SevenNet-0+D3(BJ) (machine-learned potential) gives calcium fluoride (CaF2) (Fm-3m) (ε_biax = +2% in the (001) plane) a V/N of 14.1 Å³/atom. Experiment gives unstrained CaF2 (Fm-3m) a volume of 13.50 Å³/atom (100 K, diffraction).
r2SCAN+D4+SOC gives AgGaSSe (P-6m2) a heat of formation of -0.18 eV/atom.
PBEsol predicts that CuO4Sn3 (P4mm) (remark: doubtful: it includes the strain energy of another functional's geometry) has a heat of formation of -1.09 eV/atom.
r2SCAN predicts that a sheet of TaSe2 (on the lattice of TaS2) has a work function Φ of 5.42 eV.
PBEsol gives a sheet of TiSe2 (-3% biaxial strain in its plane) a DOS near EF (about ±0.2 eV) of 0.354 states/eV per atom, a strain-induced change in total energy of 17.43 meV atom⁻¹ and an average in-plane stress σ2D (+ tensile, − compressive) of -2.811 N/m.
PET-MAD-S 1.6 (machine-learned potential) predicts that Hf2CN (R-3m) (-2% biaxial strain in the (0001) plane) has a V/N of 11.8 Å³/atom.
PBE+D3(BJ) gives ordered Hf0.5Zr0.5I4 (P2) a min. optical phonon freq. at Γ (imag. as negative) of 25.93 cm⁻¹, a ⟨ε∞⟩ of 5.497 and a zero-frequency electronic refractive index (directional average) of 2.345.
SevenNet-0 (machine-learned potential) gives ordered Hg0.5Zn0.5Se (P3m1) (in the HgZnS2 lattice) a min. optical phonon freq. at Γ (imag. as negative) of 23.33 cm⁻¹.
GFN1-xTB (tight binding) predicts that CoNi3Si8 (Pm-3m) (+1% biaxial strain in the (001) plane) has a V/N of 14.6 Å³/atom.
PBE predicts that ordered Ge0.75Si0.25 (C2/m) (ε_biax = -3% in the (001) plane) has a V/N of 22.1 Å³/atom.
LDA gives O9Pb3SnTi2 (P4/mmm) a computed minimum direct energy gap of 1.692 eV.
SevenNet-l3i5 (machine-learned potential) gives Mg5Zn2O7 (Immm) a min. optical phonon freq. at Γ (imag. as negative) of 107.9 cm⁻¹.
PBE+U predicts that F4Mg2NiO (Cmc2_1) has a total magnetic moment per atom of 0.25 μB/atom.
PBEsol predicts that Ge7Si4Sn (P3m1) (ε_biax = +2% in the (0001) plane) has a strain-induced change in total energy of 8.826 meV atom⁻¹ and an average in-plane stress (tensile positive) of 3.127 GPa.
rev-vdW-DF2 gives AuPd (R-3m) ([1-100] axis strained uniaxially by -1.2%) (remark: doubtful: the average over energy may be far from the value at the Fermi level itself, and can even change the other way) a DOS near EF (about ±0.2 eV) of 0.668 states/eV per atom.
r2SCAN gives K2NaAlF6 (Fm-3m) a static k value of 6.1.